Crystal  Symmetry  System  Method  Remark  Result  experiment
Sr2MgS3  P-3m1, No. 164  neutral S vacancy (next to 3 Mg and 3 Sr), 24 atoms per supercell  HSE06 hybrid DFT  -  calculated widest gap in the density of states around EF 2.076 eV; calculated HOMO-LUMO energy gap ΔEHL 0.824 eV  -
Ti3ZnAl2 (110) surface  P4/mmm, No. 123  film thickness 7.9 Å  r2SCAN meta-GGA  -  electron work function 3.99 eV  -
corundum-type vanadium sesquioxide  -  -  GGA-PBEsol  doubtful  cell volume per atom 9.4 Å^3/atom  volume = 9.88 Å³/atom (diffraction)
GeSi8C3  Pmm2, No. 25  -  HSE06 hybrid DFT  -  density of states within about 0.4 eV of the Fermi energy 0.056 states/eV per atom  -
CsCaHCl2  P4/mmm, No. 123  -  MS0  -  calculated electronic band gap 4.29 eV  -
Ni6SnTe2 (100) surface  I4mm, No. 107  film thickness 5.6 Å  GGA-PBEsol  -  surface formation energy 1.34 J/m^2  -
Cr2Fe4AlGa  P-4m2, No. 115  -  optPBE-vdW  doubtful  cell volume per atom 12.2 Å^3/atom  -
Ag2SnSe3  Fdd2, No. 43  neutral Ag vacancy (site 2 of 3), 24 atoms per supercell, pure elements as reference  vdW-DF3-opt2  doubtful: it includes the strain energy of another functional's geometry  formation energy E_f 0.37 eV  -
VWAsP (010) surface  Pmn21, No. 31  film thickness 11.4 Å  HSE06 hybrid DFT  -  electron work function 4.82 eV  -
Ge2Si (101) surface  I41/amd, No. 141  7.7 Å film with H-terminated surfaces  AM05  -  electron affinity 3.02 eV  -
CrRh3  P-6m2  -  r2SCAN meta-GGA  doubtful: a missing or small moment may come from starting with too little spin, or none  heat of formation 0.00 eV atom⁻¹  -
BaCaSb (100) surface  P4/nmm, No. 129  film thickness 9.9 Å  HSE06 hybrid DFT  -  density of states within about 0.2 eV of the Fermi energy 0.759 states/eV per atom  -
TaCl3Br  Immm, No. 71  neutral interstitial Br, 30 atoms per supercell  vdW-DF-C09  -  net spin magnetic moment per cell 1 Bohr magnetons; highest spin magnetic moment among all atomic sites 0.384 Bohr magnetons  -
lithium orthoniobate (Li3NbO4)  I4/mmm, No. 139  (100)-oriented surface, film thickness 10.2 Å  HISS+SOC  -  calculated minimum direct band gap 3.805 eV  -
MoSi2C3  P63mc  neutral C vacancy (next to 4 Si), 48-atom cell, from the pure elements  HSE06 hybrid DFT  doubtful: it includes the strain energy of another functional's geometry  formation energy E_f 2.24 eV  -
In2Ga2SeTe3  Cm, No. 8  -  OFR2  -  calculated electronic band gap 0.00 eV  -